DFT results

LDA run on Mo2S3 in P21/m finished: cell volume per atom = 15.6 Å³ per atom; vs experimental value: volume = 16.48 Å³/atom (diffraction)
rVV10 run on C14 ScMn₂ in #194 finished: formation enthalpy = -0.18 eV per atom
vdW-DF-cx run on 1T-VSe2 in P-3m1 finished: unit-cell parameter a = 3.301 Å, length of lattice vector c = 6.093 Å; vs experimental value: a = 3.361, c = 6.101 Å (X-ray diffraction)
r2SCANh run on orthorhombic palladium diselenide in #61 finished: cell volume per atom = 23.3 Å³ per atom; vs experimental value: volume = 21.20 Å³/atom (diffraction)
r2SCAN+D3 run on C15 HfZn₂ finished: formation enthalpy = -0.30 eV per atom
revPBE run on Dy2S3 in Pnma finished: cell volume per atom = 22.1 Å³ per atom; vs experimental value: volume = 21.40 Å³/atom (diffraction)
r2SCAN+rVV10 run on orthorhombic BaZnF₄ (barium zinc fluoride) in #36 finished: modulus of elasticity in shear (isotropic) = 28.7 GPa, polycrystalline elastic modulus E = 74.6 GPa, polycrystalline Poisson's ratio ν = 0.302, c11 = 145 GPa, c12 = 44.3 GPa, c13 = 68.1 GPa
optB88-vdW run on rock-salt silver chloride in #225 finished: cell volume per atom = 21.6 Å³ per atom; vs experimental value: volume = 21.33 Å³/atom (diffraction)
r2SCAN+D3 run on W in Im-3m finished: longitudinal velocity of sound = 5.33 km s⁻¹, shear wave velocity = 2.94 km s⁻¹, Debye temperature θD = 389 K; vs experimental value: longitudinal speed of sound = 5.41 km/s (bulk (plate) velocity, drawn), transverse speed of sound = 2.887 km/s (293 K), Debye temperature = 310 K (3-layer polytype, calorimetric, Debye curve fitted where Cm = half of 3R)
SCAN run on claudetite (As2O3) in P21/c finished: theoretical VBM–CBM gap = 4.26 eV; vs experimental value: band gap = 4.0 eV (monoclinic)
vdW-DF2 run on CuInTe2 in I-42d finished: formation enthalpy = -0.30 eV per atom; vs experimental value: formation enthalpy = -107.1 kJ/mol
r2SCAN+rVV10, corrected for spin-orbit coupling run on tetragonal Cs₂Hg₆S₇ in #102 finished: theoretical smallest valence-to-conduction band separation at the same k-point = 0.96 eV; vs experimental value: band gap = 1.64 eV (direct)
LC-ωPBE run on MnPS3 in C2/m, on the r2SCAN+rVV10 structure finished: theoretical VBM–CBM gap = 7.96 eV; vs experimental value: band gap = 3.0 eV (monoclinic)
r2SCAN run on GaSb (gallium antimonide) finished: modulus of elasticity in shear (isotropic) = 34.6 GPa, polycrystalline elastic modulus E = 85.4 GPa, polycrystalline Poisson's ratio ν = 0.232, c11 = 85.9 GPa, c12 = 36.8 GPa, c13 = 36.8 GPa; vs experimental value: shear modulus = 34.2 GPa (isotropic average of measured elastic constants), Young's modulus = 85 GPa (polycrystal, 298 K), Poisson's ratio = 0.31 (zincblende), C11 = 88.4 GPa (at 298 K, from ultrasonic wave velocities), C12 = 40.4 GPa (ZnS type, single crystal, adiabatic)
revTPSS run on orthorhombic Ca₂CuO₃ (dicalcium cuprate) in #71 finished: cell volume per atom = 12.5 Å³ per atom; vs experimental value: volume = 12.56 Å³/atom (diffraction)
vdW-DF2, Reuss's bound, as under hydrostatic pressure run on orthorhombic BaMnF₄ (barium manganese fluoride) in #36 finished: bulk modulus = 49 GPa